DFT results

Crystal & Symmetry & System & Functional & Remark & Result & expt. \\
\hline
Al2Ga2BAs5 & P1 & 63% unlike-species pairs, P1 ordering & r2SCAN & - & volume per atom 20.8 Å3/atom & - \\
BaSiP2O8 & C2/m & -1.6% (001) biaxial strain & r2SCAN & doubtful & directional harmonic mean hole mass ⟨1/m_h*⟩⁻¹ 2.155 m_e & - \\
AlSc2BN4 & Pm & - & PBEsol & - & directional harmonic mean hole mass ⟨1/m_h*⟩⁻¹ 0.638 m_e & - \\
Mo2W4NbTa & P-4m2 & - & SCAN & - & D(E) averaged from about 0.2 eV below to about 0.2 eV above E_F 0.404 states/eV per atom & - \\
Mo6Co7 & R-3m & - & PBEsol & - & volume per atom 12.3 Å3/atom & volume = 12.90 Å³/atom (diffraction) \\
gallium(II) selenide (GaSe) & Pnnm & - & HSE06 & - & theoretical band-gap energy 1.82 eV & GaSe (layered): band gap = 2.05 eV \\
Y4CNS2 & P2/m & +1.6% (001) biaxial strain & HSE06 & - & theoretical band-gap energy 0.00 eV & - \\
Al3Ga3P4N2 & P3m1 & - & r2SCAN+D4 & - & E_f -0.56 eV per atom & - \\
Hf2C & Pnma & - & PBEsol & - & crystallographic density D_x 12.77 g/cm^3; mean distance to the closest neighbouring atom 2.258 Å; length of lattice vector a 10.62 Å; lattice constant b 3.288 Å; lattice parameter c 5.497 Å; mean bond length between the Hf site and its 3 nearest neighbours 2.265 Å & - \\
potassium hexafluoropalladate(IV) (K2PdF6) & Fm-3m & - & PBEsol & doubtful & directional harmonic mean hole mass ⟨1/m_h*⟩⁻¹ 4.923 m_e & - \\
Fe3Co2Ni & P-3m1 & - & revTPSS & - & D(E) averaged from about 0.2 eV below to about 0.2 eV above E_F 1.212 states/eV per atom; spin polarisation in the vicinity of the Fermi level -75.47 %; highest spin moment of any atom 2.817 Bohr magnetons & - \\
BiTiPbNaO6 & F-43m & - & HSE06 & - & E_f -1.68 eV per atom & - \\
InZr3 & P63/mmc & fixed Ti3In cell & PBEsol & - & reflectivity at 589 nm 61.00 %; refractive index at 589 nm 3.093; extinction coefficient at 589 nm 3.869; refractive index at 193 nm 1.484; extinction coefficient at 193 nm 1.943 & - \\
CaNaSb & F-43m & - & HSE06 & - & volume per atom 33.4 Å3/atom & - \\
InRhPu & P-62m & - & BLYP+SOC & not the ground state & theoretical band-gap energy 0.00 eV & - \\
TiBr2Cl & Amm2 & -0.5% (100) biaxial strain & r2SCAN+D3(BJ) & - & volume per atom 26.4 Å3/atom & - \\